Simulation summary

HSE06@PBE predicts that a neutral Se vacancy in Zn3S2Se [No. 156] (24-atom simulation cell) has a calculated max. energy gap near EF of 1.917 eV and a calculated electronic gap between occupied and empty levels of 1.917 eV.
PBE+D3(BJ) gives Ge5SiN8 [Pm] a calculated max. energy gap near EF of 2.335 eV and a calculated electronic gap between occupied and empty levels of 2.335 eV.
GGA-PBEsol gives a neutral Hg-on-Zn antisite (site 3 of 3) in Hg2Zn3S5 [Cm] (30-atom cell) a calculated max. energy gap near EF of 0.252 eV and a calculated electronic gap between occupied and empty levels of 0.252 eV.
GGA-PBE predicts that ScIn3Al2N6 [P3m1] has a calculated max. energy gap near EF of 0.841 eV and a calculated electronic gap between occupied and empty levels of 0.841 eV.
GGA-PBEsol gives cubic perovskite caesium cadmium fluoride a calculated max. energy gap near EF of 3.154 eV and a calculated electronic gap between occupied and empty levels of 3.154 eV.
GGA-PBE predicts that Ti substituting for As in AsFeO3 [R3m] (1 in 6) has a calculated max. energy gap near EF of 1.056 eV and a calculated electronic gap between occupied and empty levels of 0.000 eV.
r2SCAN+D4 gives K substituting for Rb in vacancy-ordered double perovskite Rb2TeBr6 [Fm-3m] (1 in 8) a calculated max. energy gap near EF of 2.135 eV and a calculated electronic gap between occupied and empty levels of 2.135 eV. Experiment gives undoped Rb2TeBr6 (Fm-3m) a band gap of 2.19 eV (experimental optical value tabulated in a review).
r²SCAN gives WMoS4 [No. 187] a calculated max. energy gap near EF of 0.923 eV and a calculated electronic gap between occupied and empty levels of 0.923 eV. Measurements on WMoS4 (alloy, P63/mmc) find a band gap of 1.4 eV (photoluminescence at ambient conditions).
GGA-PBEsol predicts that ilmenite-type MnGeO3 [R-3] (remark: doubtful) has a calculated max. energy gap near EF of 0.949 eV and a calculated electronic gap between occupied and empty levels of 0.949 eV.
WC gives Ge3TiO8 [No. 12] a calculated max. energy gap near EF of 1.680 eV and a calculated electronic gap between occupied and empty levels of 1.680 eV.
WC predicts that GeSi2N4 [No. 6] has a calculated max. energy gap near EF of 3.599 eV and a calculated electronic gap between occupied and empty levels of 3.599 eV.
HSE predicts that Al4PAs3 [Amm2] has a calculated max. energy gap near EF of 1.966 eV and a calculated electronic gap between occupied and empty levels of 1.966 eV.